formula	symmetry	system	theory	remark	result	observed
CuPbF6	P3	-	PBEsol	doubtful	relative energy vs. R3̄ ordering 18.29 meV per atom	-
IrRbCsCl₄Br₂	#119	(001)-plane biaxial strain: +3.6%	r2SCAN	-	volume 31.0 Å3/atom	-
SnRhHfLi	#216	-	r2SCAN	-	theoretical minimum direct band gap 1.995 eV	-
MnI₃	#193	-	r2SCAN+rVV10	-	net magnetization 1.00 Bohr magnetons per atom	-
Rh₅Hf	#65	-	r2SCAN	-	electronic density of states near the Fermi level (within about 0.2 eV) 1.062 states/eV per atom	-
C₁₈H₁₄O₂Se₂	#2	-	r2SCAN50	-	theoretical bandgap energy 3.69 eV	-
Cu7Co	I4/mmm	-	PBEsol	-	density 9.268 g/cm3; mean nearest-neighbour distance 2.517 Å; unit-cell edge length a 5.034 Å; cell length c 7.125 Å; average distance from the Co site to its 12 nearest neighbors 2.518 Å	-
SnFe₃	#223	-	PBEsol	-	net magnetization 1.79 Bohr magnetons per atom	SnFe3 (P63/mmc): saturation moment per atom = 1.7 μB (single crystal, 2 K, SQUID magnetometry)
Al₃Ga₂NiZr₃	#189	-	PBEsol	-	volume 16.7 Å3/atom	-
CsCrTe2	R3m	-	AK13	doubtful	hole effective mass mh* harmonically averaged over directions 1.040 m0	-
AgLaOSe	#129	-	PBEsol	-	theoretical bandgap energy 1.20 eV	-
In₂CrZr₃C₂	#156	-	r2SCAN	-	single-crystal elastic constant C13 60.58 GPa; single-crystal elastic constant C33 220.9 GPa; single-crystal elastic constant C44 77.54 GPa; maximum local spin moment 2.301 Bohr magnetons; Poisson's ratio (Voigt–Reuss–Hill average) 0.214; aggregate compressional wave velocity VP 5.835 km s⁻¹	-